DFT results

[DFT (PBE)] ZrRuGe2Si2 in C2, -2% uniaxial strain along [010] (remark: doubtful: the average over energy may be far from the value at the Fermi level itself, and can even change the other way): N(E) within ~0.2 eV of E_F = 0.291 states/eV per atom
[WC] tetragonal silver iodide (remark: doubtful: it includes the strain energy of another functional's geometry): energy relative to the P63mc phase = 6.12 meV per atom
[DFT (LDA)] TaZrC2 in R-3m, #166: N(E) within ~0.2 eV of E_F = 0.284 states/eV per atom, mean magnitude of the group velocity on the Fermi surface = 7.178 10⁵ m/s
[DFT (PBE)] Al6TaTi in P4/mmm, #123, under biaxial strain of +0.5% in the (001) plane: cell length a = 3.868 Å, unit cell dimension c = 8.606 Å, ρ_calc = 5.038 g/cm^3, mean nearest-neighbour (NN) spacing = 2.735 Å, shortest Al–neighbor distance in the first coordination shell = 2.735 Å, longest Al–neighbour distance in the first coordination sphere = 2.901 Å
[PET-OMat-S (machine-learned potential)] In2ScAl2N5 in R3m: G_H = 63.05 GPa, Hill-averaged Young's modulus = 165.1 GPa, single-crystal elastic constant C11 = 243.2 GPa, single-crystal elastic constant C12 = 94.03 GPa, single-crystal elastic constant C13 = 80.36 GPa, single-crystal elastic constant C33 = 306.8 GPa
[GW (G₀W₀@PBE)] 3C-silicon carbide, under biaxial strain of +3% in the (111) plane: calculated minimum vertical band gap = 5.276 eV; vs measured: unstrained SiC (3C, F-43m): smallest direct gap 6.0 eV (298 K)
[PBE+rVV10L] Ga2InAl5Sb2As6 in Pm, #6, +2% axial strain in the [010] direction: direction-averaged hole mass m_h (harmonic mean) = 0.309 m_e, energy relative to the unstrained structure = 2.730 meV per atom, axial stress under uniaxial loading (tensile positive) = 1.700 GPa
[WC] aluminum niobate in P-4m2, #115 (remark: doubtful: it includes the strain energy of another functional's geometry): ΔH_f = -2.71 eV per atom
[PET-OMat-S (machine-learned potential)] TiNbBa2O6 in P4/mmm, #123, applied [100]–[001] shear of +4.5% (remark: without LO-TO splitting): highest-frequency Γ mode without LO–TO splitting = 611 cm^-1
[DFT (PBEsol)] ZrSi3O8 in P-4m2, #115, under biaxial strain of -3% in the (001) plane: cell length a = 5.313 Å, unit cell dimension c = 8.328 Å, ρ_calc = 2.144 g/cm^3, mean nearest-neighbour (NN) spacing = 1.638 Å, shortest O–neighbor distance in the first coordination shell = 1.610 Å, longest O–neighbour distance in the first coordination sphere = 1.617 Å
[AM05] VTiO4 in Cmmm, #65: total magnetic moment per atom = 0.17 μ_B/atom
[SCAN] Pb7S4Se3 in R-3m, #166, R-3m ordering, 29% unlike pairs: calculated VBM–CBM gap = 0.49 eV
[DFT (PBE)] dipotassium sodium hexafluoroaluminate in Fm-3m, #225, under biaxial strain of +2% in the (111) plane: electron band mass = 0.54 m_e
[DFT (r2SCAN)] La2Ni8ZnGa in P-6m2: calculated VBM–CBM gap = 0.00 eV
[DFT (PBEsol)] scandia in R-3c, #167, -2% axial strain in the [0001] direction: volume = 11.5 Å³ per atom; vs measured: unstrained Sc2O3 (Ia-3): volume 11.89 Å³/atom (296 K, diffraction)
[WC] AlScY2O6 in P-6m2, #187, P = 6 GPa: electron band mass = 0.86 m_e
[optB88-vdW] Mo2TiZrSi4 in Pmm2, #25: calculated VBM–CBM gap = 0.00 eV
[PBE+U] InAu2EuLu in P4_2/mnm, #136: cell length a = 8.051 Å, unit cell dimension c = 7.604 Å
[DFT (PBEsol)] Ni2CoPtSi4 in Pm, #6, in the PtPdNi2Si4 lattice: mean nearest-neighbour (NN) spacing = 2.322 Å, mean distance between the cobalt site and the 10 closest atoms = 2.550 Å
[DFT (PBE)] Sr2PNbO6 in P4/mmm, #123: ρ_calc = 5.086 g/cm^3, mean nearest-neighbour (NN) spacing = 2.137 Å, cell length a = 4.014 Å, unit cell dimension c = 8.007 Å, mean distance between the phosphorus site and the 6 closest atoms = 2.014 Å
[DFT (LDA)] Fe2ZnSr3O6 in P4/mmm, #123: ΔH_f = -2.24 eV per atom
[DFT (PBE)] MgGeZn2O4 in P3m1, #156: direction-averaged hole mass m_h (harmonic mean) = 2.667 m_e
[LAK] AlBNSb in Cm, #8, -2.25% axial strain in the [010] direction: N(E) within ~0.2 eV of E_F = 0.275 states/eV per atom
[DFT (PBE)] brookite titanium dioxide in Pbca, #61: calculated minimum vertical band gap = 2.396 eV; vs measured: band gap 3.0 eV (brookite)
[DFT (r2SCAN)] TaAlCa2O6 in I4/m, #87, P = 12 GPa: calculated minimum vertical band gap = 4.827 eV
[DFT (PBEsol)] AlGaAs2 in P3m1, #156: calculated minimum vertical band gap = 0.696 eV
[GFN1-xTB (tight binding)] In6P3As2Sb in P-4m2, #115 (remark: without LO-TO splitting): highest-frequency Γ mode without LO–TO splitting = 338 cm^-1
[DFT (r2SCAN)] R8 Si in R-3, +0.5% uniaxial strain along [0001]: volume = 18.3 Å³ per atom; vs measured: unstrained Si (Fd-3m): volume 20.02 Å³/atom (298 K, diffraction)
[RPBE] NaCl-type cadmium telluride: N(E) within ~0.2 eV of E_F = 0.418 states/eV per atom, mean magnitude of the group velocity on the Fermi surface = 4.859 10⁵ m/s
[SevenNet-l3i5 (machine-learned potential)] indium phosphate in P3_121, #152, applied [1-100]–[11-20] shear of +1.5%: energy relative to the unstrained structure = 0.100 meV per atom, τ_shear = 0.142 GPa
[DFT (PBEsol)] CdHg2ZnS4 in Cm: calculated VBM–CBM gap = 0.24 eV
[DFT (PBEsol)] NiHfSi in F-43m, #216: lowest optical phonon frequency at Γ (imaginary shown as negative) = 244.1 cm^-1